Computed values

With r2SCAN+rVV10, we obtain for BaBr<sub>6</sub>NiZn (P312) a magnetic moment of 0.22 μB/atom.

Calculations on LaRu<sub>2</sub> (Fd-3m) (using the LaCo<sub>2</sub> cell parameters) with r²SCAN yield a theoretical band gap of 0.00 eV. Experiment gives unstrained LaRu2 (Laves, Fd-3m) a band gap of 0 eV (a metal, no gap).

With GGA-PBEsol, we obtain for MoN (P63/mmc) (+2.4% biaxial strain in the (10-10) plane) a lowest Γ-point phonon frequency excluding acoustic modes (imaginary reported as negative) of 97.39 1/cm.

With HSE, we obtain for CaBeZnTe3 (P3m1) a theoretical smallest valence-to-conduction band gap at the same k-point of 2.373 eV and a hole effective mass (harmonic mean over directions) of 0.475 m0.

Calculations on Cl<sub>4</sub>CsK<sub>2</sub>Li (Cmmm) with r2SCAN+D3(BJ) yield an enthalpy of formation of -2.19 eV per atom.

With HSE, we obtain for C15 Co<sub>2</sub>Nb (Fd-3m) (+3% [111] uniaxial strain) an average volume per atom of 12.4 Å³ per atom. When unstrained Co2Nb (Fd-3m) is measured, the volume is 12.95 Å³/atom (diffraction).

Calculations on ordered Sn<sub>0.5</sub>Si<sub>0.5</sub>Pb (R3m) with r²SCAN (remark: doubtful: the cell and its end members may not have kept one structure) yield an excess enthalpy over a mechanical mixture of R3m SnSi<sub>3</sub> and R3m SnPb<sub>3</sub> of 151.8 meV/atom.

Calculations on AlSeSi (R-3m) with DD-PBE0 yield a theoretical band gap of 1.84 eV.

With r²SCAN, we obtain for LaNi<sub>2</sub>P<sub>2</sub> (I4/mmm) (under 5 GPa) an average volume per atom of 14.8 Å³ per atom. In the lab, LaNi2P2 (I4/mmm) at ambient pressure shows a volume of 15.47 Å³/atom (diffraction).

With HSE, we obtain for ordered Ta<sub>0.25</sub>Nb<sub>0.75</sub> (P2/m) (remark: doubtful: it includes the strain energy of another functional's geometry) an enthalpy of formation of 0.00 eV per atom.

With OFR2, we obtain for CaHfIrAl (F-43m) a m<sub>e</sub>* of 0.86 m0.

Calculations on AsSbSe<sub>2</sub>Te (Cm) with rVV10 (remark: doubtful) yield a hole effective mass (harmonic mean over directions) of 0.486 m0.

Calculations on MgRh<sub>2</sub>Si (Fm-3m) with PBEsol+DMFT yield a long-time d-shell moment in the paramagnet (maximum over sites) of 0.043 μB, a largest instantaneous d-shell magnetic moment of 1.090 μB and a quasi-particle mass in units of the bare band mass of 1.076.

With r²SCAN, we obtain for Ag<sub>2</sub>NiPd<sub>5</sub> (P2/m) an electronic DOS in a window of about ±0.2 eV centered on the Fermi energy of 0.760 states/eV per atom, a spin polarisation in the vicinity of the Fermi level of -44.22 % and a maximum atom-resolved spin moment of 1.274 μB.

Calculations on Cu<sub>6</sub>GaZn (P-6m2) with GGA-PBEsol yield an electronic DOS in a window of about ±0.2 eV centered on the Fermi energy of 0.287 states/eV per atom.

Calculations on Au<sub>2</sub>InPd (I-4m2) with r²SCAN yield an enthalpy of formation of -0.30 eV per atom.

With LDA, we obtain for D022 Al<sub>3</sub>Ta (I4/mmm) a lowest Γ-point phonon frequency excluding acoustic modes (imaginary reported as negative) of 162.0 1/cm.

Calculations on FeNbTi (Imma) with revTPSS yield an electronic DOS in a window of about ±0.2 eV centered on the Fermi energy of 0.915 states/eV per atom, a spin polarisation in the vicinity of the Fermi level of 26.72 % and a maximum atom-resolved spin moment of 1.384 μB.

Calculations on CrHf<sub>2</sub>Mn<sub>3</sub> (R-3m) (-0.75% [1-100] uniaxial strain) with r²SCAN (remark: doubtful; without LO-TO splitting) yield a highest Γ-point phonon frequency of 345 1/cm.

Calculations on AuGaLa<sub>4</sub> (P4/mmm) with r²SCAN yield an enthalpy of formation of -0.46 eV per atom.

Calculations on BiGaO<sub>3</sub> (Cm) (under 3 GPa) with LDA (remark: doubtful) yield an average volume per atom of 12.2 Å³ per atom.

With HSE, we obtain for Ni2PdGe (P4/mmm) a theoretical band gap of 0.00 eV.

Calculations on KMgCdInSe2S2 (C2) with r2SCAN+D3(BJ) yield a low-frequency dielectric constant of 8.4.

Calculations on MnPd<sub>7</sub> (Fm-3m) with HSE (remark: not the ground state) yield an electronic DOS in a window of about ±0.2 eV centered on the Fermi energy of 0.546 states/eV per atom, a G<sub>H</sub> of 54.94 GPa, a Hill Young's modulus E<sub>H</sub> of 148.2 GPa, a second-order elastic constant C<sub>11</sub> of 209.8 GPa, a second-order elastic constant C<sub>12</sub> of 140.7 GPa and a second-order elastic constant C<sub>44</sub> of 74.99 GPa.